formula & space group & system & theory & remark & result & measured \\
\hline
Ta2W2MoN5 & P3m1, trigonal & - & MS-PBEl & - & density of states within about 0.2 eV of the Fermi level 0.415 states/eV per atom & - \\
Fe3Si & Fm-3m & -1.6% uniaxial strain along [001] & HISS & - & density of states within about 0.2 eV of the Fermi level 0.235 states/eV per atom; spin polarisation near the Fermi level -8.93 %; largest spin moment on one atom 2.988 μB & unstrained Fe3Si (Fm-3m): ordered moment = 2.4 μB (for Fe) \\
Sc2HfCdC & P4/mmm, tetragonal & lattice parameters set to Sc2HfInC values & hybrid DFT (HSE06) & - & calculated band gap 0.0 eV & - \\
NiPtBi2 & P-3m1, trigonal & - & HSEsol & - & density of states within about 0.2 eV of the Fermi level 0.458 states/eV per atom; mean Fermi velocity 8.619 10⁵ m/s & - \\
Al2STe2 & Imm2, orthorhombic & - & DFT (PBEsol) & - & hole mass (harmonic mean over directions) 0.493 m_e; shear modulus (Hill average) 17.25 GPa; Young's modulus (Hill average) 42.14 GPa; Poisson's ratio (Hill average) 0.222; longitudinal speed of sound in a polycrystal 3.470 km/s & - \\
Rb2Mg2AsBi & P4mm, tetragonal & - & PET-OMat-S (machine-learned potential) & without LO-TO splitting & highest zone-center phonon frequency 251 cm-1 & - \\
BaSn2O3 & C2/c, monoclinic & - & TASK & doubtful & mean electron effective mass 0.57 m_e & - \\
AgIn2 & P63/mmc & - & DFT (PBEsol) & - & formation energy 0.0 eV/atom & - \\
Ag2CdGeS4 & I-4 & +1.5% biaxial strain in the (001) plane & DFT (r2SCAN) & - & lowest optical phonon at the zone centre (negative if imaginary) 25.72 cm⁻¹ & - \\
BaRh3Ge2 & P6/mmm, hexagonal & - & WC & - & calculated band gap 0.0 eV & - \\
AgIn2S3I & Cm, monoclinic & - & hybrid DFT (HSE06) & - & density 4.608 g/cm³; mean distance to the nearest neighbour 2.509 Å; lattice constant a 13.71 Å; lattice constant b 4.022 Å; lattice constant c 7.428 Å; β of the conventional cell 99.44 ° & - \\
RbGaPH & P63mc & - & PET-OMAD-S+D3(BJ) (machine-learned potential) & - & elastic constant C44 31.12 GPa; Poisson's ratio (Hill average) 0.233; longitudinal speed of sound in a polycrystal 4.498 km/s; transverse speed of sound in a polycrystal 2.655 km/s; elastic Debye temperature 322.3 K & - \\
GdSnAl3 & I4mm, tetragonal & lattice parameters set to GdGaAl3 values & DFT (PBEsol) & - & mean distance to the nearest neighbour 2.630 Å; mean distance from the Sn site to its 5 nearest neighbours 2.650 Å & - \\
tetragonal ZrO2 & - & at p = 10 GPa & DD-RSH-CAM & - & calculated smallest direct gap 6.791 eV & ZrO2 (tetragonal, P42/nmc): smallest direct gap = 5.87 eV (film, nanostructure, 5 nm layers in Al2O3 nanolaminate, Al2O3 absorption subtracted, optical transmission and reflection) \\
BiS2 & P-1, triclinic & - & SCAN+rVV10 & - & volume 27 Å³/atom & - \\
Ag9Cu & P4/mmm, tetragonal & - & PET-OMat-S (machine-learned potential) & - & elastic constant C44 37.67 GPa; Poisson's ratio (Hill average) 0.386; longitudinal speed of sound in a polycrystal 3.460 km/s; transverse speed of sound in a polycrystal 1.489 km/s; elastic Debye temperature 193.9 K & - \\
ordered Sn0.125Si0.875C & F-43m, cubic & - & DFT (r2SCAN) & - & hole mass (harmonic mean over directions) 0.614 m_e & - \\
CsBiSTe & R3m, rhombohedral & - & DFT (LDA) & - & mean electron effective mass 0.15 m_e & - \\
A-type Y2O3 & - & uniaxial [1-100] strain of +2.25% & BEEF-vdW & - & energy relative to the unstrained cell 1.052 meV/atom; uniaxial stress, positive in tension 1.042 GPa & - \\
Pt3TeS5 & Cm, monoclinic & uniaxial [010] strain of -1.5% & r2SCAN+D3(BJ) & - & lowest optical phonon at the zone centre (negative if imaginary) 56.94 cm⁻¹ & - \\
Ru2Ga3 & I4/mmm, tetragonal & - & DFT (PBEsol) & - & density of states within about 0.2 eV of the Fermi level 0.454 states/eV per atom; shear modulus (Hill average) 73.20 GPa; Young's modulus (Hill average) 194.8 GPa; elastic constant C11 310.7 GPa; elastic constant C12 146.8 GPa; elastic constant C13 130.8 GPa & - \\
Sn5GeSi3C & Cm & - & PET-OMat-S (machine-learned potential) & without LO-TO splitting & highest zone-center phonon frequency 522 cm-1 & - \\
TaWV4 & Cmmm, orthorhombic & - & DFT (PBEsol) & - & density 11.12 g/cm³; mean distance to the nearest neighbour 2.606 Å; lattice constant a 4.324 Å; lattice constant b 9.145 Å; lattice constant c 4.293 Å; mean distance from the V site to its 8 nearest neighbours 2.626 Å & - \\
Hf2MoAl3 & R-3m, rhombohedral & - & DFT (PBEsol) & - & resistivity times mean free path, ρλ (in the basal plane) 18.33 10⁻¹⁶ Ω m²; resistivity times mean free path, ρλ (along c) 10.14 10⁻¹⁶ Ω m²; Poisson's ratio (Hill average) 0.241; longitudinal speed of sound in a polycrystal 5.552 km/s; transverse speed of sound in a polycrystal 3.244 km/s; elastic Debye temperature 415.0 K & - \\